Simulation summary

| formula | symmetry | system | theory | result | measured |
|---|---|---|---|---|---|
| GeSe | - | freestanding sheet, lattice parameters set to GeS values | DFT (PBEsol) | CBM depth below vacuum 3.6 eV | - |
| Co$_3$Ni$_4$Al$_4$ | P3m1 | - | MACE-MPA-0 (machine-learned potential) | volume 12 Å³ per atom | - |
| eitelite Na$_2$MgC$_2$O$_6$ | - | at p = 2.5 GPa | r2SCAN meta-GGA | volume 10 Å³ per atom | Na2MgC2O6 (R-3) at ambient pressure: volume 10.52 Å³/atom (diffraction) |
| BaPbNb$_2$O$_6$ | P4/mmm | - | MACE-MPA-0 (machine-learned potential) | single-crystal elastic constant C44 41.13 GPa; VRH Poisson's ratio 0.348; isotropic aggregate V$_P$ 5.750 km s⁻¹; S-wave velocity of the polycrystalline material 2.777 km s⁻¹; Debye temperature Θ$_D$ from the average sound velocity 384.1 K | - |